DFT results

Mg4CdHgZn2S8 in Cm
functional: HSE06@PBE
calculated E_gap: 2.69 eV

CuCrS2 (11-20) surface in R3m, 3.5-Å-thick slab
functional: GGA-PBE
E_vac − E_F: 4.67 eV

Co3NiSi8 in Pmmm, Ge atom occupying a Si lattice site (next to 4 Co), substituted fraction x = 1/16
functional: GGA-PBE
ΔE_sub: 0.73 eV

PbF4 in I4/mmm, neutral F vacancy (2-fold site), 25-atom simulation cell, Pb-rich chemical potentials
functional: PET-OMat-S+D3(BJ) (machine-learned potential)
E_form: 0.08 eV

InS in P63/mmc, sheet, 3-layer slab
functional: HSE06@PBE
calculated E_gap: 1.92 eV
observed: bulk InS (Pnnm): band gap 1.9 eV (single crystal, 300 K, optical measurements)

Cd2SiGeAs4 in I-4
functional: GGA-PBEsol
Voigt–Reuss–Hill shear modulus: 30.82 GPa
VRH-averaged elastic modulus E: 79.79 GPa
maximum zone-centre phonon frequency ω_max of the modelled cell: 373.0 1/cm
E_mix (ref. CdSiAs2 and CdGeAs2, both I-42d): 0.089 meV/atom
Poisson's ratio from the Hill-averaged bulk and shear moduli: 0.294
longitudinal sound velocity v_l (polycrystalline): 4.454 km/s

Al3P2As in Imm2
functional: GGA-PBEsol
atomic volume: 21.2 Å³/atom

SnSiO4 (100) surface in Pmn21, 9.0-Å-thick slab
functional: HSE06@PBE
E_vac − E_CBM: 5.77 eV

Hf4AgZnAl4Ga2 in P-1
functional: GGA-PBE
density of states within about 0.4 eV of the Fermi energy: 0.542 states/eV per atom
E_mix (ref. Hf4AgZnAl6 and Hf4AgZnGa6, both C2/m): -11.17 meV/atom

MnFe2Pt3Ni6 in Pmm2, Li atom occupying a Ni lattice site (site 1 of 6), 16.7% Li-doped
functional: GGA-PBE
density of states within about 0.4 eV of the Fermi energy: 0.778 states/eV per atom
degree of spin polarisation around E_F: -27.10 %
net spin magnetisation per cell: 13.4 Bohr magnetons
maximum atom-resolved spin moment: 3.431 Bohr magnetons

YSc2In2N5 (010) surface in Imm2, 4.6-Å-thick slab
functional: PBEsol0
ionisation energy: 4.83 eV

ZnHgSeTe in Pmm2, neutral Te vacancy, in-plane biaxial strain of +0.5%, (100)-oriented ({100} in the tetragonal setting), supercell size 32 atoms, elemental reference states
functional: SevenNet-0 (machine-learned potential)
E_form: 1.23 eV

LuScNi2Sb2 in R3m, (11-20) surface, 8.6 Å film
functional: GGA-PBEsol
surface energy per unit area: 1.55 J m-2

Ga3Al2P4As in Imm2
functional: GGA-PBE
static dielectric constant: 12.4

Cu2SnBi (11-20) surface in P-6m2, 4.2-Å-thick slab
functional: MS2
remark: doubtful: it includes the strain energy of another functional's geometry
surface energy per unit area: 0.77 J m-2

wurtzite CdSe in P63mc, (10-10) surface, 11.2 Å film
functional: GGA-PBEsol
E_vac − E_CBM: 4.56 eV
observed: CdSe (wurtzite, P63mc): electron affinity 4.95 eV (300 K)

Ba2ZrTiO6 in Fm-3m
functional: GGA-PBEsol
atomic volume: 13.5 Å³/atom

MgVAsO6 in Cm
functional: SCAN
remark: doubtful: it includes the strain energy of another functional's geometry
E_mix (ref. MgV2O6 and MgAs2O6, both C2/m): -19.87 meV/atom

Ti3Nb2CN4 in Cm, neutral Nb vacancy (next to 2 C and 4 N), 30-atom cell
functional: r²SCAN
average outward displacement of the defect's nearest neighbors: 0.038 Å
maximum displacement of a host atom from its unrelaxed position: 0.142 Å

cubic perovskite SrHfO3, Bi atom occupying a Hf lattice site, substituted fraction x = 1/8
functional: r²SCAN
lattice constant a: 4.134 Å
mean distance between the dopant and its 6 nearest neighbours: 2.139 Å
lattice volume change on a per-atom basis: 2.109 %

rutile-type IrO2, neutral Ir vacancy, supercell size: 24 atoms
functional: r²SCAN
density of states within about 0.4 eV of the Fermi energy: 0.522 states/eV per atom

B20 RhGe (001) surface, 7.3-Å-thick slab
functional: GGA-PBE
remark: doubtful: it includes the strain energy of another functional's geometry
surface energy per unit area: 1.01 J m-2

Li2VO3 (010) surface in Cc, 12.7-Å-thick slab
functional: GGA-PBE
surface energy per unit area: 0.81 J m-2

YBiI6 in R3, sheet, 2 layers
functional: HSE06@PBE
E_vac − E_CBM: 3.20 eV